{"formula": "tetragonal MgZn4Se5", "sg": "I-4m2", "xc": "r2SCAN+D4", "remark": "without LO-TO splitting", "highest zone-center phonon [cm⁻¹]": 343}
{"formula": "orthorhombic Sn3Ge5", "sg": "Amm2", "xc": "r²SCAN", "remark": "without LO-TO splitting", "highest zone-center phonon [cm⁻¹]": 247}
{"formula": "rhombohedral Ca2CdSO6", "sg": "R-3", "xc": "r2SCAN+D3(BJ)-ATM", "remark": "without LO-TO splitting", "highest zone-center phonon [cm⁻¹]": 772}
{"formula": "tetragonal LiAgCl2", "sg": "I-42d", "xc": "r2SCAN+D3(BJ)", "remark": "without LO-TO splitting", "highest zone-center phonon [cm⁻¹]": 373}
{"formula": "tetragonal Zn3CoN", "sg": "P4/mmm", "case": "+1% uniaxial strain along [001]", "xc": "r²SCAN", "remark": "without LO-TO splitting", "highest zone-center phonon [cm⁻¹]": 693}
{"formula": "La3BiSe3", "sg": "C2/m", "xc": "HSE", "remark": "without LO-TO splitting", "highest zone-center phonon [cm⁻¹]": 208}
{"formula": "La2GaSi2Ge", "sg": "P-6m2", "xc": "PET-OMat-S (machine-learned potential)", "remark": "without LO-TO splitting", "highest zone-center phonon [cm⁻¹]": 323}
{"formula": "cubic Ca2PdAu", "sg": "Fm-3m", "xc": "PET-OMat-S (machine-learned potential)", "remark": "without LO-TO splitting", "highest zone-center phonon [cm⁻¹]": 202}
{"formula": "rhombohedral Al4PAsSb2", "sg": "R3m", "xc": "CAM-B3LYP+SOC", "remark": "without LO-TO splitting", "highest zone-center phonon [cm⁻¹]": 439}
{"formula": "BaTl2Se4", "sg": "Cccm", "xc": "GGA-PBEsol", "remark": "without LO-TO splitting", "highest zone-center phonon [cm⁻¹]": 200}
{"formula": "orthorhombic Pb3ZnSeTe3", "sg": "Amm2", "xc": "GFN1-xTB (tight binding)", "remark": "doubtful: it relaxed to a cell whose proportions differ from the given one's by over 8%; without LO-TO splitting", "highest zone-center phonon [cm⁻¹]": 183}
{"formula": "tetragonal La2FeAlO6", "sg": "I4/m", "case": "+3% biaxial strain in the (001) plane", "xc": "HISS", "remark": "not the ground state; without LO-TO splitting", "highest zone-center phonon [cm⁻¹]": 767}
{"formula": "L12 TiCo3", "case": "+2.4% biaxial strain in the (110) plane", "xc": "MEAM (force field)", "remark": "without LO-TO splitting", "highest zone-center phonon [cm⁻¹]": 285}
{"formula": "rhombohedral AgRhSe2", "sg": "R-3m", "xc": "DFT-LDA", "remark": "without LO-TO splitting", "highest zone-center phonon [cm⁻¹]": 229}
{"formula": "monoclinic Li2TlRhO4", "sg": "P2/m", "xc": "SevenNet-0 (machine-learned potential)", "remark": "without LO-TO splitting", "highest zone-center phonon [cm⁻¹]": 431}
{"formula": "monoclinic WV3Si3Ge", "sg": "Pm", "xc": "GGA-PBEsol", "remark": "without LO-TO splitting", "highest zone-center phonon [cm⁻¹]": 436}
{"formula": "orthorhombic Ca2FeO3", "sg": "Immm", "xc": "GGA-PBEsol", "remark": "without LO-TO splitting", "highest zone-center phonon [cm⁻¹]": 692}
{"formula": "tetragonal TaRu5Si4", "sg": "P4/mmm", "xc": "PET-OMat-S (machine-learned potential)", "remark": "without LO-TO splitting", "highest zone-center phonon [cm⁻¹]": 447}
{"formula": "monoclinic AlAsSe3", "sg": "C2/m", "xc": "MACE-MPA-0+D3(BJ) (machine-learned potential)", "remark": "without LO-TO splitting", "highest zone-center phonon [cm⁻¹]": 334}
{"formula": "orthorhombic Y2MnRe3Al4C2", "sg": "Fmmm", "xc": "MACE-MPA-0 (machine-learned potential)", "remark": "without LO-TO splitting", "highest zone-center phonon [cm⁻¹]": 691}
{"formula": "tetragonal FeCoSi2", "sg": "P4/mmm", "xc": "r²SCAN", "remark": "without LO-TO splitting", "highest zone-center phonon [cm⁻¹]": 384}
{"formula": "trigonal ZrMo3CN3", "sg": "P3m1", "xc": "GGA-PBEsol", "remark": "without LO-TO splitting", "highest zone-center phonon [cm⁻¹]": 675}
{"formula": "ZrPt2S2Te4", "sg": "P3m1", "case": "at 0.5 GPa", "xc": "r2SCAN+rVV10", "remark": "without LO-TO splitting", "highest zone-center phonon [cm⁻¹]": 300}
{"formula": "ZrNiCu4", "sg": "F-43m", "xc": "PET-OMat-S (machine-learned potential)", "remark": "without LO-TO splitting", "highest zone-center phonon [cm⁻¹]": 357}
{"formula": "orthorhombic iron monoaluminide", "sg": "Imma", "case": "at 6 GPa", "xc": "HSE", "remark": "doubtful: the cells may differ in a second way, such as a distortion that only some of them made, so their differences needn't come from the stated change; without LO-TO splitting", "highest zone-center phonon [cm⁻¹]": 366}
{"formula": "Bi2In2S5O", "sg": "P1", "case": "-1.5% biaxial strain in the (010) plane", "xc": "r²SCAN", "remark": "without LO-TO splitting", "highest zone-center phonon [cm⁻¹]": 474}
{"formula": "GeSb2Se4", "sg": "R-3m", "case": "-2.25% uniaxial strain along [0001]", "xc": "rVV10", "remark": "without LO-TO splitting", "highest zone-center phonon [cm⁻¹]": 192}
{"formula": "alpha-cobalt", "sg": "P63/mmc", "xc": "EAM (force field)", "remark": "without LO-TO splitting", "highest zone-center phonon [cm⁻¹]": 360}
{"formula": "cubic MgHe2TiF6", "sg": "Fm-3m", "xc": "SevenNet-l3i5 (machine-learned potential)", "remark": "without LO-TO splitting", "highest zone-center phonon [cm⁻¹]": 646}
{"formula": "orthorhombic HfSn2", "sg": "Cmcm", "xc": "GGA-PBEsol", "remark": "without LO-TO splitting", "highest zone-center phonon [cm⁻¹]": 178}
{"formula": "triclinic In2GaAuO6", "sg": "P-1", "xc": "MACE-MPA-0 (machine-learned potential)", "remark": "without LO-TO splitting", "highest zone-center phonon [cm⁻¹]": 610}
{"formula": "antimonselite (antimony selenide)", "case": "-2% biaxial strain in the (100) plane", "xc": "PET-OMat-S+D3(BJ) (machine-learned potential)", "remark": "without LO-TO splitting", "highest zone-center phonon [cm⁻¹]": 214, "measured": "unstrained Sb2Se3 (orthorhombic Pbnm, Pnma): highest zone-centre phonon 213.3 cm⁻¹ (single crystal, Raman spectroscopy)"}